Compound & Space group & System & Method & Volume [Å³ per atom] & experiment \\
\hline
cubic MgRhAgGa & F$\bar{4}$3m & - & r2SCAN+SOC & 15.2 & - \\
orthorhombic TiWSi$_2$O$_8$ & Imm2 & - & HISS & 9.2 & - \\
indium antimonide & - & +2.4% uniaxial strain parallel to [001] & BEEF-vdW & 37.7 & unstrained InSb (F-43m): volume 33.85 Å³/atom (diffraction) \\
HfZr3CN3 & Pm-3m & - & HSE06 & 12.0 & - \\
tetragonal AuLiCuPSe$_4$ & I$\bar{4}$ & - & r²SCAN & 22.2 & - \\
monoclinic V$_4$Ni & C2/m & biaxially strained by -3% in the (001) plane & r2SCAN+rVV10 & 12.3 & - \\
cubic ordered Mg$_2$Sn$_{0.5}$Si$_{0.5}$O$_4$ & F$\bar{4}$3m & - & SCAN & 10.3 & - \\
tetragonal NiCu$_3$Al$_4$ & P4/mmm & - & PBEsol & 12.5 & - \\